Calculated properties

Crystal; Space group; Functional; Result; expt.
C7H11NNiO8; P-1; r2SCAN+U+rVV10 shifted to the HSE06 gap; "refractive index extrapolated to infinite wavelength 1.69; clamped-ion dielectric permittivity ε(∞) 2.84; optical constant n at 589 nm 1.72; optical anisotropy Δn in the long-wavelength limit 0.333; birefringence at a wavelength of 589 nm 0.365; Abbe number (νd) 29"; -
Sr2OSe; P4/nmm; r2SCAN+rVV10 shifted to the HSE06 gap; "refractive index extrapolated to infinite wavelength 2.06; clamped-ion dielectric permittivity ε(∞) 4.25; optical constant n at 589 nm 2.14; optical anisotropy Δn in the long-wavelength limit 0.044; birefringence at a wavelength of 589 nm 0.058; Abbe number (νd) 18"; -
AgRbS3; C2/c; r2SCAN+rVV10 shifted to the HSE06 gap; "refractive index extrapolated to infinite wavelength 2.33; clamped-ion dielectric permittivity ε(∞) 5.45; optical constant n at 589 nm 2.57; optical anisotropy Δn in the long-wavelength limit 0.540; birefringence at a wavelength of 589 nm 0.741; direct absorption onset at α = 1 μm⁻¹ 2.42 eV"; -
W3MoSe4S4; P-6m2; r2SCAN+rVV10 shifted to the HSE06 gap; "refractive index extrapolated to infinite wavelength 3.45; clamped-ion dielectric permittivity ε(∞) 11.9; optical constant n at 589 nm 4.35; optical anisotropy Δn in the long-wavelength limit 0.722; birefringence at a wavelength of 589 nm 1.624; direct absorption onset at α = 1 μm⁻¹ 1.99 eV"; -
Zn2SiTe4; I-42m; r2SCAN+rVV10 shifted to the HSE06 gap; "refractive index extrapolated to infinite wavelength 2.85; clamped-ion dielectric permittivity ε(∞) 8.13; optical constant n at 589 nm 3.22; optical anisotropy Δn in the long-wavelength limit 0.017; birefringence at a wavelength of 589 nm 0.016; direct absorption onset at α = 1 μm⁻¹ 2.56 eV"; -
RhAc4LiO8; Cmmm; r2SCAN shifted to the HSE06 gap; "refractive index extrapolated to infinite wavelength 2.12; clamped-ion dielectric permittivity ε(∞) 4.51; optical constant n at 589 nm 2.22; optical anisotropy Δn in the long-wavelength limit 0.176; birefringence at a wavelength of 589 nm 0.230; direct absorption onset at α = 1 μm⁻¹ 1.86 eV"; -
LiTlMnBr4; I-4; r2SCAN+U+rVV10 shifted to the HSE06 gap; "refractive index extrapolated to infinite wavelength 1.89; clamped-ion dielectric permittivity ε(∞) 3.56; optical constant n at 589 nm 1.94; optical anisotropy Δn in the long-wavelength limit 0.068; birefringence at a wavelength of 589 nm 0.074; Abbe number (νd) 23"; -
Cd2Cs2O3; P21/c; r2SCAN shifted to the HSE06 gap; "refractive index extrapolated to infinite wavelength 2.02; clamped-ion dielectric permittivity ε(∞) 4.09; optical constant n at 589 nm 2.22; optical anisotropy Δn in the long-wavelength limit 0.028; birefringence at a wavelength of 589 nm 0.077; direct absorption onset at α = 1 μm⁻¹ 2.20 eV"; -
TcCuBr6; C2/m; r2SCAN+rVV10 shifted to the HSE06 gap; "refractive index extrapolated to infinite wavelength 2.50; clamped-ion dielectric permittivity ε(∞) 6.26; optical constant n at 589 nm 2.85; optical anisotropy Δn in the long-wavelength limit 0.105; birefringence at a wavelength of 589 nm 1.833; direct absorption onset at α = 1 μm⁻¹ 1.51 eV"; -
NbYN2; P63/mmc; r2SCAN shifted to the HSE06 gap; "refractive index extrapolated to infinite wavelength 4.13; clamped-ion dielectric permittivity ε(∞) 17.0; optical constant n at 589 nm 4.45; optical anisotropy Δn in the long-wavelength limit 0.546; birefringence at a wavelength of 589 nm 0.020; direct absorption onset at α = 1 μm⁻¹ 0.78 eV"; -
CrN; Cmcm; r2SCAN shifted to the HSE06 gap; "refractive index extrapolated to infinite wavelength 3.59; clamped-ion dielectric permittivity ε(∞) 12.9; optical constant n at 589 nm 4.22; optical anisotropy Δn in the long-wavelength limit 0.647; birefringence at a wavelength of 589 nm 1.124; direct absorption onset at α = 1 μm⁻¹ 2.52 eV"; CrN (Fm-3m): refractive index 1.292 (film, at 193 nm), electronic permittivity 15 (film, 300 K, far-infrared ellipsometry)
Cr2NdRbO8; P-3m1; r2SCAN shifted to the HSE06 gap; "refractive index extrapolated to infinite wavelength 1.87; clamped-ion dielectric permittivity ε(∞) 3.48; optical constant n at 589 nm 1.94; optical anisotropy Δn in the long-wavelength limit 0.038; birefringence at a wavelength of 589 nm 0.034; Abbe number (νd) 17"; -
CuCs2Cl4; Pnma; r2SCAN+rVV10 shifted to the HSE06 gap; "refractive index extrapolated to infinite wavelength 1.69; clamped-ion dielectric permittivity ε(∞) 2.86; optical constant n at 589 nm 1.75; optical anisotropy Δn in the long-wavelength limit 0.057; birefringence at a wavelength of 589 nm 0.115; direct absorption onset at α = 1 μm⁻¹ 2.59 eV"; refractive index 1.625 (at 589 nm, least principal value)
PuPbAg2Cl8; P-1; r2SCAN+rVV10 shifted to the HSE06 gap; "refractive index extrapolated to infinite wavelength 2.39; clamped-ion dielectric permittivity ε(∞) 5.72; optical constant n at 589 nm 1.70; optical anisotropy Δn in the long-wavelength limit 0.537; birefringence at a wavelength of 589 nm 0.405; direct absorption onset at α = 1 μm⁻¹ 0.90 eV"; -
Li2Ca5F12; C2/m; r2SCAN shifted to the HSE06 gap; "refractive index extrapolated to infinite wavelength 1.44; clamped-ion dielectric permittivity ε(∞) 2.06; optical constant n at 589 nm 1.44; optical anisotropy Δn in the long-wavelength limit 0.015; birefringence at a wavelength of 589 nm 0.015; Abbe number (νd) 100"; -
Zn2Ge2AsP3; C2; r2SCAN shifted to the HSE06 gap; "refractive index extrapolated to infinite wavelength 3.22; clamped-ion dielectric permittivity ε(∞) 10.4; optical constant n at 589 nm 3.82; optical anisotropy Δn in the long-wavelength limit 0.032; birefringence at a wavelength of 589 nm 0.079; direct absorption onset at α = 1 μm⁻¹ 2.07 eV"; -